Simulation summary

formula & symmetry & experiment & theory & equilibrium volume V0 within the random phase approximation (RPA) [Å³/atom] \\
\hline
Ag2MgGeS4 & No. 82 & - & the RPA on the volume (on r2SCAN's orbitals) & 22.19 \\
BaYAgSe3 & No. 63 & volume 26.36 Å³/atom (diffraction) & the RPA on the volume (on r2SCAN's orbitals) & 26.68 \\
Li4BeF6 & No. 9 & - & the RPA on the volume (on r2SCAN's orbitals) & 10.03 \\
CuMg2InS4 & I-42m & - & the RPA on the volume (on r2SCAN's orbitals) & 21.88 \\
Nb3Co4B7 & No. 63 & volume 9.40 Å³/atom (diffraction) & the RPA on the volume (on r2SCAN's orbitals) & 9.28 \\
antiperovskite Na3OCl & - & volume 18.18 Å³/atom (diffraction) & the RPA on the volume (on PBEsol's orbitals) & 17.93 \\
VO & No. 59 & VO (Fm-3m): volume 8.57 Å³/atom (diffraction) & the RPA on the volume (on r2SCAN's orbitals) & 9.82 \\
MgInF5 & No. 15 & - & the RPA on the volume (on r2SCAN's orbitals) & 12.99 \\
LaAg2Al3 & No. 191 & - & the RPA on the volume (on r2SCAN's orbitals) & 19.74 \\
Na2BeB2O5 & No. 15 & volume 10.51 Å³/atom (293 K, diffraction) & the RPA on the volume (on PBEsol's orbitals) & 10.34 \\
ThPt3 & No. 194 & - & the RPA on the volume (on r2SCAN's orbitals) & 18.66 \\
NaScTiO4 & No. 26 & - & the RPA on the volume (on PBEsol's orbitals) & 11.05 \\
Ba2AgO3 & No. 71 & - & the RPA on the volume (on r2SCAN's orbitals) & 18.11 \\
Cs2LiYBr6 & No. 225 & - & the RPA on the volume (on r2SCAN's orbitals) & 32.71 \\
Li7TaO6 & No. 146 & - & the RPA on the volume (on r2SCAN's orbitals) & 9.12 \\
AlSiO3(OH) & P21/c & - & the RPA on the volume (on r2SCAN's orbitals) & 7.83 \\
NaYMgWO6 & P21 & - & the RPA on the volume (on r2SCAN's orbitals) & 11.42 \\
Zn4Si2O7(OH)2 & Imm2 & - & the RPA on the volume (on r2SCAN's orbitals) & 13.73 \\
Ba3Zr2O7 & I4/mmm & - & the RPA on the volume (on r2SCAN's orbitals) & 16.02 \\
FeGa4Al & No. 140 & - & the RPA on the volume (on r2SCAN's orbitals) & 15.80 \\
Cs2SiO2(OH)2 & No. 2 & - & the RPA on the volume (on r2SCAN's orbitals) & 16.63 \\
NaScSi2O6 pyroxene & - & volume 11.38 Å³/atom (298 K, diffraction) & the RPA on the volume (on PBEsol's orbitals) & 11.41 \\
NaTlO2 & No. 166 & - & the RPA on the volume (on PBEsol's orbitals) & 13.44 \\
BaThSb2 & R-3m & - & the RPA on the volume (on r2SCAN's orbitals) & 36.87 \\